Computed values

CsLuHgTe3 (space group Cmcm) / DFT (r2SCAN) / cell volume per atom: 37.4 Å^3/atom
Li2CdGe (space group P4/nmm) / DFT (r2SCAN) / E_form: -0.27 eV atom⁻¹
Pd2IBrCl2 (space group Pc) / r²SCAN+rVV10 / cell volume per atom: 25.2 Å^3/atom
Fe3ZnC (space group R-3m) / DFT (r2SCAN) / highest magnetic moment on any atom: 2.42 μB / saturation magnetisation μ_0M_s: 0.00 T / magnitude of the spin polarization at the Fermi level: 0.0 % / E(lowest non-FM order) − E(FM): -96.4 meV per magnetic atom
Ba2Sr2Nb2O9 (space group P-3m1) / r²SCANh / E_form: -3.17 eV atom⁻¹
Ba2FeAs2 (space group Ibam) / r²SCAN+rVV10 (remark: the magnetic order is undecided) / highest magnetic moment on any atom: 3.21 μB / saturation magnetisation μ_0M_s: 0.00 T / magnitude of the spin polarization at the Fermi level: 0.0 % / E(lowest non-FM order) − E(FM): -3 meV per magnetic atom
(H3O)Na3(SO4)2·H2O (space group P1), no spin / DFT (r2SCAN) / theoretical smallest direct gap: 5.79 eV
Cu2MnFeS4 (space group P1) / DFT (r2SCAN) / E_form: -0.60 eV atom⁻¹
BaFeF4 (space group Cmc21) / hybrid DFT (HSE06) / redshift of the HSE06 gap E_g upon FM alignment of the moments: 0.19 eV / HSE06 energy gap of the FM spin configuration: 3.81 eV
Na3WO3N (space group Pmn21) / r²SCAN+rVV10 / E_form: -1.79 eV atom⁻¹; vs measured: formation enthalpy -1.76 eV/atom (high-temperature calorimetry)
Mg3TiO4 (space group P2/c), no spin / DFT (r2SCAN) / ρ: 4.05 g/cm³ / cohesive energy (E_coh): 5.40 eV atom⁻¹ / DOS at E_F: 0.203 per eV per atom
Fe2O(PO4) (space group P4122) / r²SCAN+U / largest altermagnetic band splitting: 0.62 eV / average altermagnetic spin splitting: 0.219 eV / energy gain of the most stable altermagnetic configuration over the lowest non-altermagnetic one: 26.0 meV per magnetic atom
CeFe4Pd11 (space group C2/m) / DFT (r2SCAN) (remark: the magnetic order is undecided) / total magnetic moment per atom: 1.01 μB per atom
BaSF (space group Cmce) / r²SCAN+rVV10 / cell volume per atom: 23.4 Å^3/atom; vs measured: BaSF (C2/m): volume 22.68 Å³/atom (293 K, diffraction)
KHCl2 (space group P63/mmc) / rev-vdW-DF2 / E_form: -1.25 eV atom⁻¹
alpha-ZrI2 / r²SCAN+rVV10 / total magnetic moment per atom: 0.00 μB per atom